Computed values

La2Sc2Si2N (I4/mmm) | MS-PBEl | volume 22.1 Å³ per atom
NaLi3HfS4 (P-43m) | r²SCAN+D3(BJ) | volume 23.6 Å³ per atom
HfZrRuN3 (P3m1) | DFT-PBEsol (remark: without LO-TO splitting) | top optical phonon 588 cm⁻¹
2H-YCuO2 (P63/mmc) | DFT-r2SCAN | lattice constant a 3.531 Å | lattice constant c 11.37 Å | density 4.991 g/cm³ | mean distance to the nearest neighbour 1.933 Å | shortest distance from Y to its first shell of neighbours 2.282 Å | longest distance from Y to its first shell of neighbours 2.282 Å [measured: a = 3.522, c = 11.42 Å (powder)]
InTeS (Cmcm), at a pressure of 4.5 GPa | WC (remark: doubtful: the result may owe much to the strain of another method's geometry) | density of states within about 0.2 eV of the Fermi level 0.207 states/eV per atom
Rb2TaSCl5 (I4mm) | DFT-HSE06 | calculated smallest direct gap 3.482 eV
ordered W0.25Mo0.75S0.25Se1.75 (P3m1), at a pressure of 4.5 GPa | r²SCAN+D3(BJ) | calculated smallest direct gap 1.074 eV
Y8Si5C (I-4) | DFT-PBEsol | lowest optical phonon at the zone centre (negative if imaginary) -37.31 cm⁻¹
Sr2HgO3 (I4/mmm) | DFT-PBEsol | hole mass (harmonic mean over directions) 0.704 m_e | shear modulus (Hill average) 47.27 GPa | Young's modulus (Hill average) 122.1 GPa | elastic constant C11 152.3 GPa | elastic constant C12 64.91 GPa | elastic constant C13 66.59 GPa
LaPt2Mg2 (P4/mmm) | MACE-MPA-0 (machine-learned potential) | bulk modulus 78 GPa
ordered Na0.5Rb0.5TaS2 (P-3m1) | DFT-r2SCAN | volume 19.3 Å³ per atom
CuAu-ordered copper indium sulfide, (110) plane strained biaxially by +1.5% | DFT-PBEsol | calculated band gap 0.00 eV [measured: unstrained CuInS2 (chalcopyrite, I-42d): band gap 1.55 eV (single crystal, 4.2 K, photoluminescence)]